Calculated properties

1. GaB2N2P in I-4m2, No. 119: PBEsol cell volume per atom 9.5 Å³/atom
2. Al2Te3Se2 in Cm, No. 8: r²SCAN mean bond length at the Se site for 3-fold coordination 2.706 Å, mean bond length at the Te site for 3-fold coordination 2.708 Å
3. IrPdO2 in R-3m, No. 166: PBEsol (remark: doubtful: two programs disagree under PBEsol) cell volume per atom 12.4 Å³/atom
4. Ca2GeO4 in Fddd: PBEsol cell volume per atom 13.8 Å³/atom [experimental value: Ca2GeO4 (Pnma): volume = 14.46 Å³/atom (295 K, diffraction)]
5. Heusler TiCu2Al: EAM (force field) (remark: without LO-TO splitting) top zone-centre optical mode 244 1/cm
6. Ca2Mg3Au in R-3m, No. 166: WC (remark: doubtful) N(E) within ~0.2 eV of EF 0.681 states/eV per atom
7. LaLuNiCu in Amm2, No. 38: PET-OMat-S (machine-learned potential) bulk modulus K 62 GPa
8. RbAlSiO4 in I-4, No. 82: PET-MAD-S 1.6 (machine-learned potential) cell volume per atom 16.2 Å³/atom